First-principles data

With r²SCAN, we obtain for Al1 As3 B1 Ga1 (P3m1, no. 156) (biaxially strained by +1.5% in the (0001) plane) an out-of-plane strain normal to (0001) of -0.577 %. With r2SCAN+D3(BJ), we obtain for copper (Fm-3m, no. 225) (+1.5% biaxial strain in (110), no Poisson relaxation) a density of electronic states g(E) within roughly 0.2 eV on either side of the Fermi level of 0.286 states/eV per atom, a mean Fermi velocity ⟨vF⟩ of 11.39 10⁵ m/s, a Drude ħω_p (rms average over x, y and z) of 9.240 eV, a (ρλ)_avg over directions of 6.598 10⁻¹⁶ Ω m², a strain energy Es of 6.276 meV per atom and a mean in-plane normal stress in the tension-positive convention of 5.629 GPa. As measured, unstrained Cu (Fm-3m) has a plasma energy of 8.4 eV (300 K, infrared Drude fit). With mBEEF, we obtain for potassium hexafluorotantalate (P42/mcm, no. 132) a V/N of 16.7 Å³/atom. With HSE06, we obtain for ordered PbS0.5Se0.5 (P-4m2, no. 115) a calculated minimum direct energy gap of 1.150 eV. When PbS0.5Se0.5 (alloy, Fm-3m) is measured, the band gap is 0.33 eV (300 K). Calculations on Hf2 Mo3 Nb6 Zr1 (Cmmm, no. 65) with rev-vdW-DF2 (remark: doubtful: it includes the strain energy of another functional's geometry) yield a mixing enthalpy with respect to P4/mmm HfNb2Mo and P4/mmm ZrNb2Mo of 0.988 meV per atom. Calculations on Al2 N1 P1 (Pmc21, no. 26) (at p = 4 GPa) with PET-OMAD-S (machine-learned potential) yield a mean phonon thermal conductivity κph at a temperature of 300 K of 48.40 W/(m K) and an average κL at room temperature (isotopically pure) of 48.41 W/(m K). Calculations on cubic cadmium peroxide with r²SCAN yield a formation enthalpy of -0.67 eV atom⁻¹. Calculations on Hf1 In1 N1 Y2 (P4/mmm, no. 123) with SevenNet-0 (machine-learned potential) yield a min. optical phonon freq. at Γ (imag. as negative) of 40.28 cm^-1. With HSE06, we obtain for Hg1 Mg6 S6 Se1 (R3m, no. 160) a min. optical phonon freq. at Γ (imag. as negative) of 24.96 cm^-1. With PBEsol, we obtain for Cu1 S4 V2 (Imm2, no. 44) (at p = 5 GPa) a density of electronic states g(E) within roughly 0.2 eV on either side of the Fermi level of 0.607 states/eV per atom. With r²SCAN, we obtain for Hf1 Nb1 Ta1 (Imma, no. 74) (keeping the HfTaW lattice) (remark: doubtful) an electron-phonon coupling constant λ of 1.765 and an electron mean free path at room temperature of 0.833 nm. When unstrained Hf1 Nb1 Ta1 (alloy, Im-3m) is measured, the electron–phonon coupling constant is 0.868 (by McMillan's formula, McMillan formula). Calculations on Li4 Pb1 Rh4 Si3 (I4mm, no. 107) with r2SCAN+SOC yield a density of electronic states g(E) within roughly 0.4 eV on either side of the Fermi level of 0.217 states/eV per atom. With HSE06, we obtain for Ru1 Ti3 (Immm, no. 71) (keeping the Zr3Ru lattice) (remark: without LO-TO splitting) a highest phonon wavenumber at q = 0 (without LO–TO splitting) of 181 cm^-1. Calculations on Hf1 Li1 Pt1 Tl1 (F-43m, no. 216) with HSE06 yield a C44 of 97.00 GPa, a VRH Poisson's ratio of 0.301, an aggregate compressional wave velocity VP of 3.982 km s⁻¹, a transverse acoustic velocity vT in polycrystalline form of 2.124 km s⁻¹ and a ΘD (elastic) of 274.1 K. With HSE12s, we obtain for Au1 Hf2 V1 (P4/mmm, no. 123) a density of electronic states g(E) within roughly 0.2 eV on either side of the Fermi level of 0.766 states/eV per atom, a mean Fermi velocity ⟨vF⟩ of 3.920 10⁵ m/s, a Hill shear modulus of 40.92 GPa, a VRH-averaged elastic modulus E of 111.9 GPa, a C11 of 190.3 GPa and a C12 of 124.5 GPa. With HISS, we obtain for Al4PAs2Sb (P-42m) a calculated band gap Eg of 1.55 eV. With LDA, we obtain for β1-Cu3Al (biaxially strained by -1% in the (111) plane) (remark: without LO-TO splitting) a highest phonon wavenumber at q = 0 (without LO–TO splitting) of 347 cm^-1. With r²SCAN, we obtain for YScGe2 (Amm2) a min. optical phonon freq. at Γ (imag. as negative) of 112.8 cm^-1. Calculations on S3 Ta1 Te1 W1 (P3m1, no. 156) with r²SCAN yield a density of electronic states g(E) within roughly 0.2 eV on either side of the Fermi level of 0.426 states/eV per atom. Calculations on Ca4 Cl1 I1 N2 (R-3m, no. 166) (biaxially strained by -2.4% in the (11-20) plane) with HSE06 yield an out-of-plane strain normal to (11-20) of 1.272 %. With r²SCAN, we obtain for C1 S3 Sc4 (Cmmm, no. 65) a formation enthalpy of -1.91 eV atom⁻¹. With HISS+SOC, we obtain for Ga5PAs4 (Imm2) a calculated minimum direct energy gap of 2.021 eV and a harmonic average of the effective mass of holes over crystal directions of 0.168 m_e. Experimentally, GaP0.2As0.8 (alloy, F-43m) has a band gap of 1.67 eV (polycrystal, 1e+17 carriers per cm³, 300 K, direct, electroreflectance). Calculations on LiNbO3-type ZnSnO3 (R3c) (+1.5% uniaxial strain along [1-100]) with PET-MAD-S 1.6 (machine-learned potential) yield a V/N of 11.3 Å³/atom. Calculations on As2 Bi4 Ga3 In3 (Pmm2, no. 25) with LDA (remark: doubtful: it includes the strain energy of another functional's geometry) yield a formation enthalpy of -0.01 eV atom⁻¹.